Simulation summary

hexagonal Rb5AgTe3 in P-62m, #189 by PBE+D3(BJ) (remark: doubtful) → directionally averaged hole effective mass (harmonic mean) 3.013 mₑ
GeC3O8 in C2 by GGA-PBEsol → mass density 3.688 g cm⁻³, average nearest-neighbor distance ⟨dNN⟩ 1.408 Å, unit-cell parameter a 5.909 Å, lattice parameter b 5.899 Å, lattice constant c 6.114 Å, β (conventional cell) 90.24 deg
trigonal Nb3ReS4Se4 in P3m1, #156 by LDA → density of states within about 0.4 eV of the Fermi energy 0.675 states/eV per atom
hexagonal ordered W0.5Mo0.5SeTe in P-6m2, #187, biaxially strained by -0.75% in the (0001) plane by PBE+D3(BJ) (remark: doubtful) → static dielectric constant 18
trigonal FeCoNi in P3m1, #156, ε_[0001] = -1.5%, uniaxial by GGA-PBEsol → theoretical band gap 0.0 eV
In2GaAsSb2 in P3m1, -1% uniaxial strain along [1-100] by GGA-PBE → mean atomic volume 32 Å³/atom
TaNbMoSi6 in P2221, P2221 order with 100% unlike pairs by GGA-PBE → theoretical band gap 0.0 eV
cubic tantalum nitride by MACE-MPA-0 (machine-learned potential) → mean atomic volume 11 Å³/atom; vs measured: TaN (P6/mmm): volume = 11.31 Å³/atom (diffraction)
rhombohedral BiSbTe3 in R3m, #160, ε_[1-100] = +0.75%, uniaxial by PBE+D3(BJ) → unit-cell parameter a 4.353 Å, lattice constant c 29.95 Å, mass density 7.268 g cm⁻³, average nearest-neighbor distance ⟨dNN⟩ 3.064 Å, min. Sb–1NN distance 3.014 Å, first-shell Sb bond distance (max.) 3.165 Å
monoclinic ordered NaTa0.5Nb0.5N2 in C2/m, #12 by PET-OMat-S (machine-learned potential) → mean atomic volume 12 Å³/atom
tetragonal strontium lanthanum gallate (SrLaGaO4) in I4mm, #107, +1.5% (110) biaxial strain, out-of-plane dimension fixed by PBE+D3 → theoretical lowest direct bandgap 3.515 eV
InGaSe2 in P3m1, +0.75% biaxial strain in the (0001) plane by PBE+D3(BJ) → mean atomic volume 27 Å³/atom
hexagonal Co4GeTi in P-6m2, #187 by GGA-PBE → enthalpy of formation -0.1 eV/atom
Zn2SeTe in P3m1 by GGA-PBE → electron effective mass 0.10 mₑ
tetragonal SrPbF4 in P4/nmm, #129 by optB88-vdW → directionally averaged hole effective mass (harmonic mean) 2.666 mₑ
rhombohedral ordered CdS0.2Te0.8 in R3m, #160, ε_[11-20] = -1.6%, uniaxial by GGA-PBEsol → mean atomic volume 32 Å³/atom